How well do first-principles methods describe Yb4Rh7As6 (Im-3m)?

Lattice constant a. Calculations give 8.252 Å with PBEsol. In the lab it is 8.254 Å (diffraction).

Volume. Calculations give 16.96 Å³/atom with r2SCAN. Experiment gives 16.54 Å³/atom (diffraction).